DFT results

LAK predicts that rhombohedral GeNa2S4Sr in R3c has a volume of 23.6 Å³ per atom. In the lab, it shows a volume of 23.15 Å³/atom (296 K, diffraction).

r2SCAN+D3 predicts that HgIn2Se4 in I-4 has a theoretical least direct gap of 1.05 eV. As measured, it has a band gap of 1.45 eV.

vdW-DF-cx gives ScOs2 in P63/mmc a spin moment of Os of 0.00 μB.

LDA predicts that orthorhombic barium nickel tetrafluoride (BaNiF4) in Cmc2_1 has an electronic permittivity of 4.05.

QSGW with the vertex predicts that B2 caesium auride (single point on the r2SCAN geometry) has a theoretical band gap of 2.84 eV. Experiment gives it a band gap of 2.5 eV.

BLYP gives tetragonal RhTi a volume of 15.6 Å³ per atom. Experimentally, RhTi (P4/mmm) has a volume of 14.95 Å³/atom (diffraction).

B3LYP predicts that orthorhombic AgTe in Pnma (remark: it relaxed far from the starting structure) has an energy of formation of -0.14 eV per atom.

GGA-PBE predicts that perovskite europium manganite has a spin moment of Eu of 6.26 μB and a spin moment of Mn of 2.78 μB.